compound & space group & case & functional & cell volume per atom [A^3/atom] & expt. \\
\hline
MgZnTe2 & R3m & at 0.5 GPa & PET-MAD-S 1.6 (machine-learned potential) & 30.6 & - \\
GeSiN2O & Cm & -2.4% biaxial strain in the (100) plane & DFT-PBE & 12.7 & - \\
Ga2NAs & P-4m2 & - & DFT-PBE & 17.3 & - \\
Fe3Co & Cmmm & +3% uniaxial strain along [010] & MEAM (force field) & 11.7 & - \\
Al2 B1 Ga1 N4 & Pmm2 & - & vdW-DF-C09 & 11.4 & - \\
C1 Hf2 N2 Zr1 & C2 & (001) in-plane biaxial strain of -2.4% & SevenNet-0 (machine-learned potential) & 11.9 & - \\
As1 Ca2 H1 & P-6m2 & P = 6 GPa & DFT-PBEsol & 24.3 & - \\
Co2NiSi6 & P-3m1 & -1% biaxial strain in the (0001) plane & PET-OMAD-S (machine-learned potential) & 12.5 & - \\
Hf2 N4 Ti1 Zr1 & P2/m & (001) in-plane biaxial strain of -2% & PET-OMat-S (machine-learned potential) & 11.1 & - \\
hcp Re & P63/mmc & +0.75% biaxial strain in the (0001) plane & DFT (LDA) & 14.4 & unstrained Re (P63/mmc): volume = 14.71 Å³/atom (diffraction) \\
Al2 As4 Ga4 P1 Sb1 & C2 & (001) in-plane biaxial strain of +1% & DFT-PBEsol & 23.5 & - \\
ordered Ta0.4Nb0.6As & C2/m & - & PET-MAD-S 1.6 (machine-learned potential) & 18.8 & - \\